We ran GW (G0W0@PBEsol) on anatase titanium dioxide and found that its calculated band gap is 3.67 eV. Measurements on TiO2 (I41/amd) find a band gap of 3.3 eV (anatase, powder, UV-vis diffuse reflectance).
We ran PBEsol on orthorhombic intermetallic KHg2 (Imma, #74) ([100] axis strained uniaxially by -2.4%) and found that its calculated band gap is 0.00 eV. Experimentally, unstrained KHg2 (Imma) has a band gap of 0 eV (a metal, no gap).
We ran rev-vdW-DF2 on orthorhombic Al3B5N8 (Pmm2, #25) (3 GPa) and found that its longest distance from B to its first shell of neighbours is 1.601 Å and its change in volume is -6.535 %.
We ran PBEsol on In2Al2N3P (Pmm2) (+1.5% biaxial strain in the (001) plane) and found that its calculated band gap is 0.00 eV.